DFT results

Crystal	Symmetry	System	Functional	Remark	Calculated bandgap [eV]	experiment
Zr6CN5(100) slab	C2/m, No. 12	d_slab = 9.8 Å	optB86b-vdW	-	0.00	-
Sr2ZrTiO6(100) slab	I4/m, No. 87	d_slab = 5.7 Å	PBE	-	3.52	-
Mo2Te3S	Cm	sheet, 1 layer	rVV10	-	1.00	-
CdZnSeTe	P3m1, No. 156	-	PBE+D3(BJ)	-	0.00	-
SiS2	P42/nmc, No. 137	sheet, 4 ML	PBE+D3(BJ)	-	1.55	-
HfWTe8	P422, No. 89	-	RPBE	-	0.00	-
ferroelectric LiTaO3	R3c, No. 161	-	HSE06@PBE	-	5.58	band gap = 4.71 eV (UV absorption edge)
InGa3SbP3	R3m	-	LDA	-	0.31	-
GeAlAsSe(110) slab	P4/mmm, No. 123	d_slab = 10.9 Å	PBE	-	0.00	-
CsKSnCl6(110) slab	F-43m, No. 216	d_slab = 11.2 Å	HSE06@PBE	-	3.95	-
NiPd	R-3m	(11-20) surface, 3.9 Å film	PBE	-	0.00	-
HfZr3O8	I-42m, No. 121	-	PBEsol	-	4.09	-
Al4BSbAs4	Imm2, No. 44	-	PBE0@PBE	-	2.30	-
θ-Al2O3	C2/m	(001) surface, 21.9 Å film	PBE0@PBE	-	5.37	bulk Al2O3 (θ, C2/m): band gap = 7.4 eV
BeZn2S3(11-20) slab	P3m1, No. 156	d_slab = 3.7 Å	r2SCAN	-	3.95	-
CsTlI2	P-3m1, No. 164	-	HSE06@PBE	-	3.57	-
TaNbS4	-	sheet	WC	-	0.00	-
SnSi3	P-3m1, No. 164	-	HSE03	-	0.33	-
NaBiF4	R-3m	(11-20) surface, 6.0 Å film	HSE06@PBE	-	5.19	-
FeNbSe4	Cm, No. 8	sheet, 3 ML	LDA	doubtful	0.00	-
Mg2SeS	Cm, No. 8	-	PBEsol	-	2.85	-
InAlP2	Pmc21	-	PBEsol	-	1.41	In0.5Al0.5P (zincblende random alloy, F-43m): smallest direct gap = 2.6 eV (film, low-temperature optical absorption)
GeBi2Te4	R3m, No. 160	sheet, 1-layer-thick film	rev-vdW-DF2	-	0.38	bulk GeBi2Te4 (R-3m): band gap = 0.2 eV
InGaSe2	R3m	sheet, 3 layers	PBE+D3(BJ)	-	0.75	-
Si2GeC	P63mc, No. 186	-	PBE	-	0.00	-
Be4SeS3	P-43m, No. 215	-	HSE06	-	3.60	-
TaW(100) slab	Cmmm, No. 65	d_slab = 9.7 Å	r2SCAN	-	0.00	-
LiAg2Cd	Fm-3m	-	r2SCAN	-	0.00	-
Pt4SiGe	I41/amd, No. 141	-	PBEsol	-	0.00	-
tetragonal Pt2Si(100) slab	-	d_slab = 5.9 Å	LDA	-	0.00	-
cubic BAs	F-43m	(110) surface, 10.1 Å film	HSE06@PBE	-	1.15	BAs (cubic, F-43m): band gap = 2.1 eV (single crystal, (110) face, approximate, interior of cleaved surface, p-type, possible tip-induced band bending, scanning tunnelling spectroscopy)
Janus SnSSe	P3m1	-	HSE06@PBE	-	1.40	SnSSe (alloy, P-3m1): band gap = 1.59 eV (nanostructure, diffuse reflectance)